Simulation summary

Crystal  Space group  Case  Method  Result  experiment
CrVO4-type PVO4  Cmcm  spins up-up-down-down  PBEsol+U  maximum site-projected spin moment 1.906 μB; ΔE vs. the state converged from a ferromagnetic initial guess -8.014 meV per V atom  PVO4 (Cmcm): ordered moment = 0.8 μB (for V, 2 K, neutron powder diffraction)
monoclinic WTiV2O8  Cm, No. 8  -  HSE06  maximum site-projected spin moment 1.940 μB  -